Calculated properties

Formula; Space group; Case; Functional; Remark; Result; experiment
hafnium zirconate (HfZrO4); #11; -; DFT (PBE); -; ΔHf -3.47 eV/atom; -
Al2InGaS6; #146; -; r²SCAN+rVV10; -; average electron effective mass 0.18 mₑ; -
Li5TaO5; C2/m; +1.6% uniaxial strain along [100]; optB88-vdW; doubtful; average electron effective mass 1.00 mₑ; -
HfZrTi2Ge4Si4; #21; +0.75% [010] uniaxial strain; DFT (r2SCAN); -; "longest Ti–neighbour distance in the first coordination sphere 2.962 angstrom; mean strain normal to the load axis -0.133 %"; -
diamond cubic Si; Fd-3m; -; hybrid DFT (HSE06); -; theoretical E_gap 1.16 eV; band gap = 1.12 eV (adamantine, 300 K)
ilmenite CdTiO3; R-3; -; PET-OMat-S (machine-learned potential); -; V/N 12.3 Å³ per atom; volume = 11.85 Å³/atom (diffraction)
FeCo3; Pm-3m; -; DFT (r2SCAN); -; "C12 184.6 GPa; C44 134.4 GPa; largest single-site spin moment (m_max) 2.871 μB; νH 0.346; polycrystalline longitudinal sound velocity 5.784 km/s; vt (polycrystal) 2.806 km/s"; -
ε-Ag3Sn; Pmmn; +1.6% uniaxial strain along [001]; DFT (PBE); -; V/N 19.5 Å³ per atom; unstrained Ag3Sn (Pmmn): volume = 18.49 Å³/atom (diffraction)
Pb2HfTiO6; #99; under biaxial strain of +2% in the (001) plane; DFT (PBEsol); -; "hole eff. mass (directional harmonic avg.) 0.553 mₑ; ΔE vs. the undeformed cell 8.118 meV per atom; average of the two in-plane principal stresses (tension taken as positive) 5.042 GPa"; -
HgZnTe2; #156; -; DFT-LDA; -; V/N 30.3 Å³ per atom; -
SiGe; #164; -; DFT (PBEsol); -; "a-axis lattice constant 3.923 angstrom; c lattice constant 12.86 angstrom; theoretical density 3.904 g/cm3; average nearest-neighbor distance 2.387 angstrom; minimum nearest-neighbour distance for Si 2.341 angstrom"; -
Mg4CuO5; I4/mmm; +2% biaxial strain in the (001) plane; PET-OMat-S (machine-learned potential); -; "ΔE vs. the undeformed cell 5.634 meV per atom; average of the two in-plane principal stresses (tension taken as positive) 4.582 GPa"; -
In2TeSe; -; 2D slab; HSE06@PBE; -; theoretical E_gap 1.81 eV; -
PtAl2; I4/mmm; -3% biaxial strain in the (001) plane; DFT (PBE); -; "density of states within about 0.2 eV of the Fermi energy 0.225 states/eV per atom; ⟨vF⟩ 9.678 10⁵ m/s; ΔE vs. the undeformed cell 25.82 meV per atom; average of the two in-plane principal stresses (tension taken as positive) -9.373 GPa"; -
HfZr2N3; #63; under biaxial strain of -3% in the (001) plane; PET-OMAD-S (machine-learned potential); -; "ΔE vs. the undeformed cell 45.20 meV per atom; average of the two in-plane principal stresses (tension taken as positive) -22.19 GPa"; -
ZrSnS4; #164; -; r²SCAN+D3(BJ); -; theoretical direct gap Eg,dir 1.947 eV; -